Calculated properties

Q: What does GGA-PBE give for the (11-20) surface of delta′-NbN (P63/mmc) (6.0 Å film)?
A: The surface energy is 2.50 J m-2.

Q: What does MACE-MPA-0+D3(BJ) (machine-learned potential) give for chalcopyrite AgInS2 (I-42d, tetragonal)?
A: The mean atomic volume is 24.4 A^3/atom.
As measured, AgInS2 (I-42d) has a volume of 24.16 Å³/atom (diffraction).

Q: What does GGA-PBE give for a (100)-oriented surface of InBi (P4/nmm, tetragonal) (4.9 Å thick layer) (remark: doubtful: it includes the strain energy of another functional's geometry)?
A: The surface energy is 0.25 J m-2.

Task: estimate the PBE+D3(BJ) result for a neutral Se-on-In antisite (site 2 of 2) in epsilon-InSe (P-6m2) (under +2% of biaxial strain in the (0001) plane, 32-atom cell).
Answer: mean radial shift ⟨Δr⟩ of the defect's first neighbours (negative if inward) 0.009 angstrom and largest displacement of a host atom 0.440 angstrom